Simulation summary

HSE03 run on orthorhombic barium hexafluorozirconate in Cmme, no. 67, (110)-oriented surface, 15.8 Å thick layer finished: calculated energy band gap = 8.2 eV
HSE run on trigonal MnPd2O6 in P-31m, no. 162, ultrathin sheet, number of layers: 2 finished: calculated energy band gap = 2.9 eV
LDA run on HgZn2S3, (11-20) film, about 8 Å thick (on the ordered crystal's own axes), with Se for the outermost S finished: calculated energy band gap = 1.8 eV
WC run on L12 CrNi3 finished: calculated energy band gap = 0.0 eV
BLYP run on BaPt4Si4 in I4/m, (100) surface, 12.7 Å film finished: calculated energy band gap = 0.0 eV
r²SCAN run on orthorhombic Mo2Ir5Pt in Amm2, no. 38 finished: calculated energy band gap = 0.0 eV
GGA-PBEsol run on orthorhombic GdSeO3Cl in Pnma, no. 62, (010)-oriented surface, 10.5 Å thick layer finished: calculated energy band gap = 3.0 eV
HSE run on orthorhombic Ba2Si3 in Cmcm, no. 63 finished: calculated energy band gap = 0.0 eV
GGA-PBEsol run on monoclinic Ga2Al3BSb6 in Cm, no. 8 (remark: doubtful: the gap is so narrow that the bands may be crossed or inverted) finished: calculated energy band gap = 0.0 eV
HSE run on tetragonal AuIn8 in I4/mmm, no. 139, (100)-oriented surface, 4.9 Å thick layer finished: calculated energy band gap = 0.0 eV
PBEsol+D3(BJ) run on monoclinic ordered Cd0.5Zn0.5Te in Cm, no. 8 finished: calculated energy band gap = 0.9 eV
vdW-DF2 run on tetragonal LiBaBi in P4/nmm, no. 129 finished: calculated energy band gap = 0.4 eV
HSE run on tetragonal PtAl2In2Ga in P-4m2, no. 115 finished: calculated energy band gap = 0.0 eV
HSEsol run on tetragonal Y4N3 in I4/mmm, no. 139, (100)-oriented surface, 12.2 Å thick layer finished: calculated energy band gap = 0.0 eV
r²SCAN run on CrIr in P4/mmm, (101) surface, 10.7 Å film finished: calculated energy band gap = 0.0 eV
HSE run on orthorhombic tungsten diphosphide in Cmc2_1, no. 36, (100)-oriented surface, 4.7 Å thick layer finished: calculated energy band gap = 0.0 eV; vs lab value: bulk WP2 (Cmc21): band gap 0 eV (a metal, no gap)
r2SCAN+rVV10 run on tetragonal Ni3InAl2 in P4/mmm, no. 123, (101)-oriented surface, 11.1 Å thick layer finished: calculated energy band gap = 0.0 eV
HSE12s run on monoclinic Zr2CoSi2 in C2/m, no. 12, (010)-oriented surface, 5.8 Å thick layer finished: calculated energy band gap = 0.0 eV
HISS run on tetragonal CaAu4Ag2 in I4/mmm, no. 139 finished: calculated energy band gap = 0.0 eV
HSE12s run on tetragonal Cu2MoSe4 in I-42m, no. 121 finished: calculated energy band gap = 1.5 eV
MS2 run on BiNbO4 in Cmc21, (110) surface, 7.6 Å film finished: calculated energy band gap = 2.6 eV; vs lab value: bulk BiNbO4 (phase not stated): band gap 3.5 eV
vdW-DF2 run on tetragonal ordered LaZr0.25Ti0.75Si in I-42m, no. 121 finished: calculated energy band gap = 0.0 eV
HSE run on monoclinic PtGeSb in P2_1/c, no. 14, (010)-oriented surface, 6.4 Å thick layer finished: calculated energy band gap = 0.2 eV
GGA-PBEsol run on hexagonal Ti2VC in P6_3/mmc, no. 194, (11-20)-oriented surface, 7.3 Å thick layer finished: calculated energy band gap = 0.0 eV